At the HSE06@PBE level, BaAl₂B₂O₇ (space group R32) (+3% (0001) biaxial strain, out-of-plane dimension fixed) shows a computed smallest direct gap of 6.262 eV. When unstrained BaAl2B2O7 (R32) is measured, the optical gap is 6.19 eV. At the PBEsol level, the Co-Pt-Cu compound Co₃Pt₂Cu₃ (space group P4̄m2) (+0.75% [001] uniaxial strain) shows a mean transverse strain of -0.300 %. According to PBE, Sn2CSe6 (space group C222) (at 1.5 GPa) has a volume of 33.9 Å³ per atom. At the PBE level, SnPbGe2 (space group Pmm2) (-1.6% biaxial strain in the (100) plane) shows a density of states within about 0.2 eV of the Fermi level of 0.166 states/eV per atom. At the PBEsol level, InBNSb (space group P3m1) shows a density of states within about 0.2 eV of the Fermi level of 0.138 states/eV per atom, a shear modulus (Hill average) of 45.41 GPa, a Young's modulus (Hill average) of 117.8 GPa, an elastic constant C11 of 171.2 GPa, an elastic constant C12 of 71.94 GPa and an elastic constant C13 of 38.86 GPa. According to GLLB-SC, rock-salt strontium oxide (space group Fm3̄m) has a computed band gap of 6.96 eV. When it is measured, the band gap is 5.7 eV. At the MACE-MPA-0 (machine-learned potential) level, Pb₂ZrTiO₆ (PZT 50/50) (space group P4/mmm) shows a volume of 13.7 Å³ per atom. At the PBE level, AlBP₂ (space group P4̄m2) shows a volume of 16.0 Å³ per atom. At the PBE+U level, the cesium rubidium iron fluoride CsRb₂Fe₃F₉ (space group P6₃/mmc) shows a largest spin moment on one atom of 3.770 μB. At the LDA level, Sn₂Te₃S (space group R3̄m) shows an energy of formation of -0.16 eV per atom. According to LDA, the hafnium titanium silicide HfTi₃Si₄ (space group Pm) (+2% equibiaxial strain in (001)) has a density of states within about 0.2 eV of the Fermi level of 0.318 states/eV per atom. At the PBEsol level, the europium cadmium arsenide EuCd₂As₂ (space group P3̄m1) shows a net moment of 1.40 μB per atom. In experiments on it, the saturation moment per atom is 1.4 μB (trigonal layered, 4 K, magnetometry).